DFT results

Crystal; Space group; System; Theory; Remark; Theoretical E_g [eV]; lab value
HfZrMoS6; P-31c; -; rev-vdW-DF2; -; 0.00; -
trigonal K3ErV2O8; -; -; PBEsol0; -; 5.70; -
CI4; I-42m; -; HSE06+D3; -; 2.17; -
InGa3PAs3; P3m1, trigonal; -; DFT-HSE06; -; 0.84; -
KRbU2O6; Fm-3m, cubic; -; DFT-HSE06; -; 3.40; -
LiIrPb2O6; R3, rhombohedral; -; HISS; doubtful; 0.42; -
Cu2CdGeS2Se2; C2, monoclinic; -; DFT-HSE06; -; 1.30; -
Ir2Co5; R-3m, rhombohedral; under biaxial strain of +2.25% in the (0001) plane, other dimensions fixed; EV93; -; 0.00; -
Kr; Im-3m; at 3 GPa; HSE06+D3; -; 8.92; Kr (solid, Fm-3m) at ambient pressure: band gap = 11.7 eV (20 K, optical absorption)
Ti3VN4; Cmmm, orthorhombic; -; rMS-RPBEl; -; 0.00; -
LiCo3C; Pm-3m, cubic; -; MS-PBEl; -; 0.00; -
AgPd7Al8; Cm, monoclinic; -; DFT-HSE06; -; 0.00; -
Rb2TaNbO6; Imm2; -; TASK; -; 3.38; -
strontium zinc oxide; R-3m, rhombohedral; (10-10)-plane biaxial strain: +1%; DSH; -; 5.25; SrZnO2 (Pnma): band gap = 3.95 eV (nanostructure, optical absorption edge)
rock-salt InP; Fm-3m; -; GAM; -; 0.00; InP (phase not stated): band gap = 1.35 eV (direct, approximate)
tin carbide; P-4m2, tetragonal; -; HSEsol; -; 0.00; -
Hf4TiSe5Te5; P3m1, trigonal; -; DFT-HSE06; -; 0.00; -
Zr5Ge3; P63/mcm, hexagonal; under biaxial strain of +2% in the (0001) plane, other dimensions fixed; DFT-PBEsol; -; 0.00; unstrained Zr5Ge3 (P63/mcm): band gap = 0 eV (metallic, no gap)
Hf3TiC2S2; P-6m2, hexagonal; -; TASK; -; 0.00; -
cubic STO; Pm-3m, cubic; (111)-plane biaxial strain: -2.4%; evGW@r²SCAN; -; 4.26; unstrained SrTiO3 (Pm-3m): band gap = 3.2 eV (powder, photoelectrochemical photocurrent spectrum)
Nb4Ru4CN3; I4mm, tetragonal; -; HSEsol; -; 0.00; -
Cs2LiLaI6; Fm-3m; -; HSE12s; -; 4.08; -
Cs2KYBr6; P4/mmm, tetragonal; ordered, space group P4/mmm, 33% unlike pairs; PBE0; -; 4.45; -
Li4NI; P4/nmm, tetragonal; -; M08-HX; -; 3.27; -